Crystal; Space group; System; Functional; Volume [Å³ per atom]; measured
gallium aluminum antimonide (Ga3AlSb4); Fmm2; -; LDA; 28; -
gallium aluminum arsenide (GaAlAs2); Cm; (100) plane strained biaxially by -1.6%; PET-MAD-S 1.6 (machine-learned potential); 22; -
PtOS; P4/nmm; -; PET-OMat-S (machine-learned potential); 13; -
PbSn4S5; I4/mmm; -; PET-OMAD-S (machine-learned potential); 24; -
Mg5HgO6; C2/m; -; MACE-MPA-0 (machine-learned potential); 11; -
CdHg2S3; P3m1; -; LDA; 25; -
La2NiZnS6; R-3; -; PET-OMAD-S (machine-learned potential); 19; -
chalcopyrite-type LiPN2; -; (001) plane strained biaxially by -1%; PBE; 9; unstrained LiPN2 (I-42d): volume = 9.31 Å³/atom (diffraction)
MgGeSb2; R-3m; -; r²SCAN; 25; -
intermetallic LaGa6; Pm-3m; -; LDA; 27; -
calcium chromium niobium oxide (CaCr2Nb2O9); Aea2; -; PBE+U; 13; -
GeS2; P42/nmc; -; PET-MAD-S 1.6+D3(BJ) (machine-learned potential); 22; GeS2 (I-42d): volume = 22.88 Å³/atom (diffraction)
TiRuO4; P-421m; +0.5% uniaxial strain along [001]; SevenNet-0 (machine-learned potential); 11; -
iron sulfide (FeS); P4/nmm; -; LDA; 15; volume = 16.98 Å³/atom (diffraction)
Ti4CoNiCu2; P4mm; +3.6% biaxial strain in the (110) plane; SevenNet-l3i5 (machine-learned potential); 15; -
beta-SrBr2; Fm-3m; -; SevenNet-0 (machine-learned potential); 35; SrBr2 (P4/n): volume = 32.08 Å³/atom (diffraction)